crystal & symmetry & system & theory & result & lab value \\
\hline
HgNiRhSc & F-43m & - & PBEsol & volume 15.5 Å³ per atom & - \\
epsilon-FeSi-type NiSi & - & uniaxial [001] strain of +1.2% & HSE06 & calculated band gap 0.00 eV & unstrained NiSi (Pnma): band gap 0 eV (a metal, no gap) \\
CuPtCo & P4/nmm & - & PBEsol & bulk modulus 224 GPa & - \\
HfYGe & P4/nmm & - & r2SCAN+SOC & formation energy -0.76 eV per atom & - \\